Calculated properties

## SrAl2S4 [I422]
PET-MAD-S 1.6 (machine-learned potential) results
remark: without LO-TO splitting
highest Γ-point phonon frequency: 519 cm^-1

## La2NiAs [Pnma]
DFT-PBEsol results
remark: without LO-TO splitting
highest Γ-point phonon frequency: 189 cm^-1

## TaMn2Ga [P4/mmm]
PET-OMat-S (machine-learned potential) results
remark: without LO-TO splitting
highest Γ-point phonon frequency: 280 cm^-1

## Sn8GePb7 [P-4]
PET-OMat-S (machine-learned potential) results
remark: without LO-TO splitting
highest Γ-point phonon frequency: 161 cm^-1

## CoPt6Pd5 [Cmmm]
PET-OMat-S (machine-learned potential) results
remark: without LO-TO splitting
highest Γ-point phonon frequency: 206 cm^-1

## monoclinic benzene (C6H6) [P21/c], at 1 gigapascals
HSE06+D3 results
remark: without LO-TO splitting
highest Γ-point phonon frequency: 3224 cm^-1

## Nb4Re [I4/m]
PET-OMat-S (machine-learned potential) results
remark: without LO-TO splitting
highest Γ-point phonon frequency: 240 cm^-1

## HfTaV2O6 [R3]
MACE-MPA-0 (machine-learned potential) results
remark: not the ground state; without LO-TO splitting
highest Γ-point phonon frequency: 592 cm^-1

## GaBPAs [Pmm2]
DFT-PBEsol results
remark: without LO-TO splitting
highest Γ-point phonon frequency: 641 cm^-1

## BaIr2Sn5 [Immm]
MACE-MPA-0 (machine-learned potential) results
remark: without LO-TO splitting
highest Γ-point phonon frequency: 267 cm^-1

## BaSrLaNbO6 [Cm]
SevenNet-0 (machine-learned potential) results
remark: without LO-TO splitting
highest Γ-point phonon frequency: 712 cm^-1

## ordered AlP0.5As0.5 [P3m1]
MACE-MPA-0 (machine-learned potential) results
remark: without LO-TO splitting
highest Γ-point phonon frequency: 407 cm^-1

## Pd2AuNiSn4 [P-3m1]
MACE-MPA-0 (machine-learned potential) results
remark: without LO-TO splitting
highest Γ-point phonon frequency: 203 cm^-1

## Nb4ZrC3 [P63/mmc]
MACE-MPA-0 (machine-learned potential) results
remark: without LO-TO splitting
highest Γ-point phonon frequency: 628 cm^-1

## BaAl4 [I4/mmm], (001) plane strained biaxially by -0.75%
DFT-r2SCAN results
remark: without LO-TO splitting
highest Γ-point phonon frequency: 330 cm^-1

## Na2PbHfSe4 [P2/m]
DFT-PBEsol results
remark: without LO-TO splitting
highest Γ-point phonon frequency: 191 cm^-1

## half-Heusler TiNiSn
DFT-PBEsol results
remark: without LO-TO splitting
highest Γ-point phonon frequency: 254 cm^-1
lab value: highest zone-centre phonon 255 cm⁻¹ (Raman spectroscopy)

## BaMn2O8 [P-3m1]
PET-OMat-S+D3(BJ) (machine-learned potential) results
remark: without LO-TO splitting
highest Γ-point phonon frequency: 976 cm^-1

## UO3 [P6/mmm]
rVV10 results
remark: without LO-TO splitting
highest Γ-point phonon frequency: 617 cm^-1

## NiAgCu6 [P2/m]
SevenNet-0 (machine-learned potential) results
remark: without LO-TO splitting
highest Γ-point phonon frequency: 257 cm^-1

## C7H4I2Se [P21/m]
PET-MAD-S 1.6+D3(BJ) (machine-learned potential) results
remark: without LO-TO splitting
highest Γ-point phonon frequency: 3170 cm^-1

## B2NAs, two-dimensional crystal
DFT-r2SCAN results
remark: without LO-TO splitting
highest Γ-point phonon frequency: 1159 cm^-1

## LiInO2 [R-3m]
SevenNet-l3i5 (machine-learned potential) results
remark: without LO-TO splitting
highest Γ-point phonon frequency: 820 cm^-1

## Li2RhGa [F-43m], (001) plane strained biaxially by -2.4%
rev-vdW-DF2 results
remark: without LO-TO splitting
highest Γ-point phonon frequency: 445 cm^-1